Calculated properties

Formula; Space group; System; Functional; Result; lab value
Sn3SeTe2; P-3m1; P3m1 order with 17% unlike pairs; r²SCAN; total energy minus that of the P-3m1 configuration in which 33% of pairs are unlike 0.559 meV atom⁻¹; -
Ba2LaRuO6; R-3; uniaxial [0001] strain of +3%, laterally clamped; r²SCAN; "maximum local spin moment 2.109 Bohr magnetons; stress along the uniaxial loading direction (positive for tension) 4.545 GPa"; unstrained Ba2LaRuO6 (P-1): ordered moment = 1.96 μB (powder, for Ru, neutron diffraction)